DFT results

With MACE-MPA-0 (machine-learned potential), we obtain for Ga2AsSb (space group P3m1) (+2.4% uniaxial strain along [11-20]) (remark: without LO-TO splitting) a maximum zone-center phonon frequency (no LO-TO splitting) of 231 1/cm.
Calculations on Sr2Mn2OTe2F2 (space group No. 139) (in the unit cell of Sr2Mn2OSe2F2) with HISS yield a net magnetic moment μ of 0.00 μB per atom.
With SevenNet-l3i5 (machine-learned potential), we obtain for Fe2Pd3Zn intermetallic (space group No. 123) a formation energy per atom of -0.23 eV/atom.
With DFT (r2SCAN), we obtain for the potassium yttrium fluoride KY2F7 (space group No. 65) (remark: without LO-TO splitting) a maximum zone-center phonon frequency (no LO-TO splitting) of 517 1/cm.
Calculations on C54 TiGe2 (space group Fddd) (-1% uniaxial strain along [001]) with PET-OMAD-S (machine-learned potential) (remark: without LO-TO splitting) yield a maximum zone-center phonon frequency (no LO-TO splitting) of 323 1/cm.
With optB88-vdW, we obtain for MgRuPdIn intermetallic (space group No. 216) (-0.8% (111) biaxial strain) a density of states within about 0.2 eV of the Fermi energy of 0.452 states/eV per atom, a mean magnitude of the group velocity on the Fermi surface of 5.206 10⁵ m/s, an elastic strain energy of 1.653 meV/atom and an average of the two in-plane principal stresses (tension taken as positive) of -2.100 GPa.
With HISS, we obtain for stannite Cu2HgSnSe4 (uniaxially strained by +0.5% along [110]) a volume of 24.6 Å³/atom. Experiment gives unstrained Cu2HgSnSe4 (I-42m) a volume of 24.25 Å³/atom (diffraction).
Calculations on Sr2Mo4SiGe3C2 (space group No. 107) with rev-vdW-DF2 yield a density of states within about 0.4 eV of the Fermi energy of 0.485 states/eV per atom.